Calculations on ZrSiTe4 (Cmc21) with vdW-DF3-opt2 yield a formation energy of -0.49 eV/atom. With r2SCAN+rVV10, we obtain for Sn7RhPb8Te16 (P1) a formation energy of -0.33 eV/atom. With r²SCAN, we obtain for LaPtIn (P-62m) a formation energy of -1.11 eV/atom. With r2SCAN+rVV10, we obtain for Mg4Te3S (Pmm2) a formation energy of -1.15 eV/atom. Calculations on ZnLi2SiTe4 (I-42m) with HSE06+D3 yield a formation energy of -0.58 eV/atom. With r²SCAN, we obtain for lanthanum digermanide (Cmcm) a formation energy of -0.64 eV/atom. Calculations on ZrCdBr6 (P-31c) with r2SCAN+rVV10 yield a formation energy of -1.38 eV/atom. Calculations on dititanium nitride (P4/mmm) with r²SCAN yield a formation energy of -1.35 eV/atom. As measured, Ti2N (P42/mnm) has a formation enthalpy of -1.373 eV/atom (handbook value quoted as experimental).